Na2BaSi2O6 (P21): theory against experiment

Volume. Calculations give 14.06 Å³/atom with DFT (r2SCAN) and 13.81 Å³/atom with r²SCAN+rVV10. Experiment gives 14.02 Å³/atom (diffraction).